First-principles data

Experimentally, Mg2Ge (Fm-3m) has a band gap of 0.57 eV (optical indirect gap). When antifluorite Mg2Ge is calculated with optB88-vdW, the computed band gap is 0.52 eV.
When In7GaP2As6 (space group Pmm2) (+1% biaxial strain in the (001) plane) is calculated with HSE06 hybrid DFT, the computed band gap is 0.57 eV.
When D019 MoCo3 (-1% uniaxial deformation along [1-100]) is calculated with HISS, the computed band gap is 0.00 eV.
When VCu intermetallic (space group P4/mmm, #123) is calculated with PBEsol+DMFT, the computed band gap is 0.00 eV.
We ran DFT (PBEsol) on the calcium tin bismuth antimonide Ca2Sn4BiSb3 (space group Pm, #6) and found that its computed band gap is 0.00 eV.
As measured, S (native sulfur, Fddd) at ambient pressure has a band gap of 2.6 eV (approximate). When S (space group P3221, #154) (under 0.5 GPa) is calculated with HSE06+D3, the computed band gap is 3.34 eV.
When Sn3Pb3STe5 (space group Cm, #8) ((001) in-plane biaxial strain of -2.4%, no out-of-plane cell relaxation) is calculated with HSE06 hybrid DFT, the computed band gap is 0.52 eV.
When Mn5Ga6 intermetallic (space group Immm, #71) is calculated with PBEsol+DMFT, the computed band gap is 0.00 eV.
When TaNbPd4 (space group Cmmm) is calculated with HSEsol, the computed band gap is 0.00 eV.
We ran vdW-DF on ordered WPtS3Te0.5Se0.5 (space group Cm, #8) and found that its computed band gap is 0.00 eV.
We ran LAK on the strontium bismuth tin oxide SrBi2SnO6 (space group R3, #146) (remark: doubtful: the cells may differ in a second way, such as a distortion that only some of them made, so their differences needn't come from the stated change) and found that its computed band gap is 3.56 eV.
We ran Hartree-Fock on ordered Ba2.5Sr0.5Ti2O7 (space group Amm2, #38) (under 4.5 GPa) and found that its computed band gap is 12.30 eV.
We ran DFT (PBEsol) on CBr2Te4 (space group Pna21, #33) and found that its computed band gap is 0.66 eV.
When WRu2Co intermetallic (space group Pmm2, #25) (same cell size and shape as NbRu2Co) is calculated with SOGGA, the computed band gap is 0.00 eV.
We ran DFT-LDA on Co7Al (space group Fm-3m) (+1.6% biaxial strain in the (001) plane, other dimensions held) and found that its computed band gap is 0.00 eV.
We ran GLLB-SC on a sheet of tungsten sulfide WS2 and found that its computed band gap is 2.40 eV.
We ran HSE06 hybrid DFT on the titanium gallium nitride Ti2GaN (space group P63/mmc, #194) (+1.6% strain along [1-100], no Poisson relaxation) and found that its computed band gap is 0.00 eV.
We ran HSE06+D3(BJ) on Ti2Pt3S3Se7 (space group P3m1, #156) (under 2 GPa) and found that its computed band gap is 0.00 eV.
When W3Se2Te4 (space group P3m1, #156) (-1.6% uniaxial deformation along [1-100]) is calculated with DFT-LDA, the computed band gap is 0.40 eV.
When the iron cobalt platinum nitride FeCo2PtN (space group P4/mmm, #123) (under 3 GPa) is calculated with DFT-LDA, the computed band gap is 0.00 eV.
When Mn8Te3Se5 (space group Cm) (on the lattice of Zn8Te3Se5) is calculated with DFT-LDA, the computed band gap is 0.00 eV.
When Mn3PtPdNi7 intermetallic (space group Pmmm, #47) (under 6 GPa) is calculated with DFT-LDA, the computed band gap is 0.00 eV.
We ran r²SCAN+SOC on ordered Cs0.5Rb0.5CdSb0.5As0.5 (space group Amm2, #38) (remark: doubtful: the gap is so narrow that the bands may be crossed or inverted) and found that its computed band gap is 0.06 eV.
When PbTiAs2O8 (space group C2/m, #12) is calculated with SCAN, the computed band gap is 2.86 eV.